PBEsol predicts that KB2SbO6 in R-3, rhombohedral has a volume per atom of 12.6 Å³ per atom. As measured, KB2SbO6 (Cc) has a volume of 12.15 Å³/atom (293 K, diffraction). PET-OMat-S+D3(BJ) (machine-learned potential) gives In3AlN3As in Pm (-1.2% biaxial strain in the (100) plane) a volume per atom of 16.7 Å³ per atom. SevenNet-0+D3(BJ) (machine-learned potential) predicts that Sn2SeSO10 in C2, monoclinic (pressurized to 6 GPa) has a volume per atom of 12.7 Å³ per atom. HSE06 gives Pd3Cu2 in R-3m, rhombohedral a volume per atom of 13.9 Å³ per atom. MACE-MPA-0 (machine-learned potential) predicts that PdAu2 in C2/m, monoclinic (uniaxially strained by -3.6% along [010]) has a volume per atom of 17.0 Å³ per atom. MACE-MPA-0 (machine-learned potential) predicts that Fe3Cu5 in P2/m has a volume per atom of 12.1 Å³ per atom. r²SCAN predicts that ZnInAsTe in R3m, rhombohedral has a volume per atom of 28.6 Å³ per atom. r²SCAN predicts that ZrNi2Al5 in I4/mmm, tetragonal has a volume per atom of 14.4 Å³ per atom.